DFT results

Within SCAN+rVV10, Cr3Si-type Ti3Pt is found to have a formation energy per atom of -0.87 eV per atom.
Within DFT-PBEsol, WMnFeAl (F-43m) is found to have a formation energy per atom of -0.29 eV per atom.
Within DFT-PBEsol, ordered Ge0.25Si0.75 (P-6m2) is found to have a calculated direct band gap of 0.665 eV.
MgInAlO4 (Imma) was studied in r2SCAN+D3(BJ)-ATM, where its formation energy per atom equals -2.65 eV per atom.
Within PET-OMat-S (machine-learned potential), ZnGeN2 (R-3m) is found to have an atomic volume of 9.9 Å³/atom. Experiment gives ZnGeN2 (Pna21) a volume of 11.40 Å³/atom (diffraction).
GaAl3As3P (Pmm2) was studied in DFT-r2SCAN, where its lowest optical phonon frequency at Γ (imaginary shown as negative) equals 79.94 cm-1, its isotropic average of the lattice thermal conductivity tensor at room temperature equals 37.33 W/m·K and its mean κ_lat of the monoisotopic crystal at room temperature equals 37.74 W/m·K.
Within HISS, Nb (Fddd) (9 GPa) (remark: without LO-TO splitting) is found to have a top zone-centre optical mode of 250 cm-1.
Within MACE-MPA-0+D3(BJ) (machine-learned potential), ThSe2Cl2 (C2/m) ((001) in-plane biaxial strain of +3%, no out-of-plane cell relaxation) is found to have a lowest optical phonon frequency at Γ (imaginary shown as negative) of 44.25 cm-1.
GeAs (I4mm) was studied in DFT-r2SCAN, where its cell length a equals 3.695 Å, its cell parameter along the c axis equals 5.970 Å, its D_calc equals 6.011 g/cm³ and its mean nearest-neighbour (NN) spacing equals 2.492 Å. When GeAs (I4mm) is measured, a = 3.715, c = 5.832 Å (powder, X-ray diffraction) and the density is 6.1 g/cm³ (tetragonal high-pressure phase (distorted NaCl), quenched, X-ray density).
In2Ga2AlN5 (R3m) was studied in GFN1-xTB (tight binding), where its shear modulus (VRH average) equals 40.79 GPa, its Young's modulus E in the Hill approximation equals 106.0 GPa, its c11 equals 145.8 GPa, its c12 equals 59.68 GPa, its c13 equals 54.43 GPa and its c33 equals 161.8 GPa.
Within DFT-PBEsol, Mg2CdZnS4 (I-42m) is found to have a θD from elastic constants of 299.0 K.
YCuZnAl (R3m) was studied in MS2, where its atomic volume equals 18.4 Å³/atom.